When AgPN2 (I-42d, no. 122) (at 8 gigapascals) is calculated with DFT-LDA, the average volume per atom is 10.3 Å³ per atom. We ran HSE on K2NaGaI4 (P2/m, no. 10) (remark: doubtful) and found that its average electron effective mass is 0.52 mₑ. We ran B1WC on InGaAlBSb4 (P222, no. 16) and found that its average volume per atom is 26.7 Å³ per atom. When LaMg (Imma) is calculated with GGA-PBEsol, the density of electronic states g(E) within roughly 0.2 eV on either side of the Fermi level is 0.888 states/eV per atom, the average v_F is 3.518 10⁵ m/s, the directionally averaged bare plasma frequency is 3.553 eV and the orientation-averaged ρλ product is 17.01 10⁻¹⁶ Ω m². We ran optB86b-vdW on Ta3Nb5Au2 (Amm2) and found that its density of electronic states g(E) within roughly 0.2 eV on either side of the Fermi level is 0.938 states/eV per atom. When TiS2 (Pbcn, no. 60) is calculated with HSE, the average volume per atom is 19.0 Å³ per atom. In experiments on TiS2 (C2/m), the volume is 39.12 Å³/atom (diffraction). When Zn2SO (Pmc21, no. 26) is calculated with mBJ, the calculated band gap is 2.76 eV. As measured, ZnO0.5S0.5 (alloy) has a band gap of 2.6 eV (film). We ran WC on CsCdTlF4 (I4mm, no. 107) (constrained to the CsMgTlF4 lattice) and found that its calculated band gap is 3.20 eV. When Sr2LaNbO6 (R-3, no. 148) is calculated with HSE06+BSE (remark: doubtful), the binding energy of the lowest Q = 0 exciton is 0.975 eV, the lowest optically allowed excitonic transition energy is 4.300 eV and the real part of the complex refractive index at 589 nm with excitonic effects is 2.190. We ran PET-OMat-S (machine-learned potential) on Lu10CuAu (I4/mmm, no. 139) and found that its G_H is 25.81 GPa, its Hill-averaged Young's modulus is 65.80 GPa, its second-order elastic constant C11 is 78.22 GPa, its second-order elastic constant C12 is 33.27 GPa, its second-order elastic constant C13 is 37.83 GPa and its second-order elastic constant C33 is 64.73 GPa. We ran rVV10 on Ge2MnSe4 (R-3m) and found that its average volume per atom is 23.4 Å³ per atom. We ran HSE03 on W2AlSi3 (P4mm) and found that its calculated band gap is 0.00 eV. When Sn4TeS5 (Cm, no. 8) is calculated with r²SCAN+rVV10, the compression modulus is 35 GPa. We ran MACE-MPA-0 (machine-learned potential) on SrAgO2 (Cmmm, no. 65) and found that its G_H is 37.49 GPa, its Hill-averaged Young's modulus is 97.06 GPa, its Poisson's ratio (Hill) is 0.294, its longitudinal wave velocity of the polycrystalline aggregate is 4.667 km s⁻¹, its aggregate shear-wave velocity V_S is 2.519 km s⁻¹ and its elastic-constant Debye temperature T_D is 332.3 K. When KrCl2 (P42/mnm) is calculated with evGW0@r²SCAN, the calculated band gap is 8.01 eV. When RuRhPt2 (P4/mmm, no. 123) is calculated with BEEF-vdW (remark: without LO-TO splitting), the highest Γ-point phonon frequency is 200 1/cm. We ran HSE on Ti3Pb (P63/mmc, no. 194) (remark: without LO-TO splitting) and found that its highest Γ-point phonon frequency is 275 1/cm. We ran GGA-PBEsol on MgCdHg3S5 (R3m) (remark: without LO-TO splitting) and found that its highest Γ-point phonon frequency is 351 1/cm. When SnCd3STe3 (Pm, no. 6) is calculated with r²SCAN, the density of electronic states g(E) within roughly 0.2 eV on either side of the Fermi level is 0.158 states/eV per atom, the G_H is 13.13 GPa, the Hill-averaged Young's modulus is 34.94 GPa, the Poisson's ratio (Hill) is 0.331, the longitudinal wave velocity of the polycrystalline aggregate is 2.828 km s⁻¹ and the aggregate shear-wave velocity V_S is 1.423 km s⁻¹. When SnGeSi (C2/m) (-0.8% biaxial strain in the (100) plane) is calculated with r²SCAN (remark: without LO-TO splitting), the highest Γ-point phonon frequency is 437 1/cm. When HfTaNbMo3 (Cmm2, no. 35) (constrained to the TiTaNbMo3 lattice) is calculated with HSE, the density of electronic states g(E) within roughly 0.2 eV on either side of the Fermi level is 0.690 states/eV per atom. When CaPdAgSi2 (I-4m2, no. 119) is calculated with r²SCAN, the average volume per atom is 18.1 Å³ per atom. We ran r²SCAN on CaPtPb2O6 (Cmmm) (+4.5% uniaxial strain along [100], other dimensions held) and found that its avg. NN distance r_NN is 2.136 angstrom, its shortest Pt nearest-neighbour distance is 2.009 angstrom and its longest center-to-vertex distance in the Pt coordination polyhedron is 2.009 angstrom. We ran DFT-LDA on Sr2NiO3 (Immm, no. 71) and found that its calculated band gap is 0.00 eV.